Calculated properties

| Compound | Symmetry | Case | Theory | Volume [Å³/atom] | measured |
|---|---|---|---|---|---|
| orthorhombic RePt2 intermetallic | Cmcm | - | DFT (PBEsol) | 14.7 | - |
| Fr2KIBr2 | C2/m | - | DFT (PBEsol) | 47.1 | - |
| orthorhombic Ta2NbWRu2 intermetallic | Cmmm | - | PET-OMAD-S (machine-learned potential) | 15.8 | - |
| tetragonal ZrGaIn2 intermetallic | I4/mmm | - | DFT-LDA | 19.4 | - |
| D019 SnTi3 | P6_3/mmc | - | r2SCAN meta-GGA | 17.8 | - |
| Cr6PdPtN2 | Fm-3m | - | DFT (PBEsol) | 10.9 | - |
| famatinite Cu3SbS4 | - | - | HSEsol | 19.0 | volume = 19.55 Å³/atom (diffraction) |
| Ca3Zr2TiN6 | C2/m | - | r2SCAN meta-GGA | 12.7 | - |
| Cd3HgS2Te2 | P3m1 | -1% uniaxial strain along [0001] | AM05 | 29.7 | - |
| rhombohedral PbSi3CGe3 | R3m | - | r2SCAN+SOC | 20.6 | - |
| hexagonal WTi3C4 (tungsten titanium carbide) | P-6m2 | - | r2SCAN meta-GGA | 10.7 | - |
| tetragonal LiBaSb (lithium barium antimonide) | P4/nmm | - | PET-MAD-S 1.6 (machine-learned potential) | 30.9 | LiBaSb (P63/mmc): volume = 31.22 Å³/atom (293 K, diffraction) |
| orthorhombic PdF4 (palladium tetrafluoride) | Fdd2 | - | DFT-LDA | 11.4 | volume = 12.57 Å³/atom (diffraction) |
| tetragonal MgVGe (magnesium vanadium germanide) | P4/nmm | at 2 GPa | r2SCAN+SOC | 16.3 | - |
| trigonal Ru2Si3 (ruthenium sesquisilicide) | P-3m1 | - | PET-OMat-S (machine-learned potential) | 14.2 | Ru2Si3 (P-4c2): volume = 13.47 Å³/atom (diffraction) |
| tetragonal Pt5Au intermetallic | P4/mmm | - | optB88-vdW | 16.1 | - |
| tetragonal TiVMo6 intermetallic | P4/mmm | - | r2SCAN+SOC | 15.3 | - |
| K2SnHfTe2Se2 | P2/m | - | DFT (PBEsol) | 30.6 | - |
| cubic pyrochlore calcium pyrotantalate | - | uniaxially strained by -4.5% along [111] | DFT (PBEsol) | 12.5 | unstrained Ca2Ta2O7 (Fd-3m): volume = 12.67 Å³/atom (diffraction) |
| TiTe3 | P21/m | at 8 GPa | rVV10 | 24.6 | - |
| tetragonal AgLaZnIn2 intermetallic | I-4m2 | - | r2SCAN meta-GGA | 24.0 | - |
| tetragonal MoVFeAl intermetallic | P4mm | - | DFT (PBEsol) | 13.4 | - |
| rhombohedral Te2As2S | R-3m | - | BEEF-vdW | 27.2 | - |
| tetragonal ZrOSe | P4/nmm | - | MN15 | 14.6 | - |